HISS predicts that Mg2AgGaSe4 in I-42m has a calculated minimum direct energy gap of 2.936 eV. PET-OMAD-S (machine-learned potential) gives CaIrGaSi in R3m a B0 of 86 GPa. DFT (PBEsol) gives Ca2RhAgGa in Imm2 (on the lattice of Ca2RhCuGa) a softest optical mode frequency at q = 0 (negative if unstable) of 84.54 cm-1. optB88-vdW predicts that delta-Al3Ni2 in P-3m1 has a DOS within ~0.2 eV of EF of 0.259 states/eV per atom. r2SCAN meta-GGA gives Mg3Zn4Se7 in R3m a lattice parameter along the a axis of 4.083 angstrom, a lattice parameter c of 70.38 angstrom, a mass density of 4.350 g/cc and a mean nearest-neighbour distance of 2.485 angstrom. r2SCAN+SOC predicts that A15 V3Ir in Pm-3n (ε_[001] = +3%, uniaxial) has a volume of 13.7 Å3/atom. In the lab, unstrained V3Ir (Pm-3n) shows a volume of 13.70 Å³/atom (diffraction). DFT (PBEsol) predicts that Ge2Si2C in R3m (under biaxial strain of +2.4% in the (0001) plane) has a DOS within ~0.2 eV of EF of 0.135 states/eV per atom, an energy difference ΔE with respect to the unstrained lattice of 9.871 meV atom⁻¹ and a mean biaxial stress (tension positive) of 4.004 GPa. MACE-MPA-0 (machine-learned potential) gives Li2GeMoN4 in I-4 a softest optical mode frequency at q = 0 (negative if unstable) of 194.4 cm-1. DFT (PBEsol) gives HgCd4SeTe4 in R3m (under biaxial strain of +0.75% in the (0001) plane) (remark: without LO-TO splitting) a highest optical phonon frequency at Γ of 179 cm-1. vdW-DF2 predicts that monoclinic HfO2 in P21/c has a volume of 12.2 Å3/atom. Experimentally, HfO2 (P21/c) has a volume of 11.53 Å³/atom (diffraction). MS0 gives Mg3Hg2ZnS6 in P3m1 an enthalpy of formation of -0.97 eV/atom. OFR2 predicts that W2MoPt in Pmmm has a DOS within ~0.2 eV of EF of 0.806 states/eV per atom and a mean Fermi speed of 4.202 10⁵ m/s. RS-DDH predicts that KNbF6 (potassium hexafluoroniobate(V)) in Fm-3m has a calculated E_gap of 11.69 eV. r2SCAN meta-GGA predicts that NbIrCo2 in P4/mmm (under biaxial strain of +1.6% in the (110) plane) has an intrinsic resistivity at 300 K of 11.6 μΩ-cm. r2SCAN meta-GGA gives NaLi2F3 in I4/mmm a softest optical mode frequency at q = 0 (negative if unstable) of -57.38 cm-1, an ε∞ (isotropic average) of 1.858, a long-wavelength refractive index n∞ averaged over polarisation directions of 1.363 and a signed birefringence (nε − nω) of 0.004. optB88-vdW gives SrMgIn4Pd2 in Immm a DOS within ~0.4 eV of EF of 0.390 states/eV per atom. HSE06 hybrid DFT predicts that ZrNbRu in I4mm has an enthalpy of formation of -0.46 eV/atom. DFT-LDA predicts that Y2CuAu in Fm-3m (in the unit cell of Y2CuGa) has a DOS within ~0.2 eV of EF of 0.557 states/eV per atom and a mean Fermi speed of 4.319 10⁵ m/s. DFT-LDA gives In3BP2Sb2 in Pmm2 (remark: doubtful: it includes the strain energy of another functional's geometry) an enthalpy of formation of 0.16 eV/atom. HSE06 hybrid DFT predicts that Au3Sn in Pmmn has a DOS within ~0.2 eV of EF of 0.223 states/eV per atom. PET-OMAD-S (machine-learned potential) predicts that WNbAs2P2 in Cm (remark: without LO-TO splitting) has a highest optical phonon frequency at Γ of 363 cm-1. DFT (PBEsol) gives KNiF2Cl2 in P4/mmm (in the unit cell of KTiF2Cl2) a calculated E_gap of 0.00 eV. HSE06 hybrid DFT gives MgZn3S3Te in P3m1 a calculated E_gap of 1.05 eV. SCAN+rVV10 gives Mg3CdTeS3 in R3m (ε_[11-20] = -0.5%, uniaxial) a calculated minimum direct energy gap of 2.066 eV.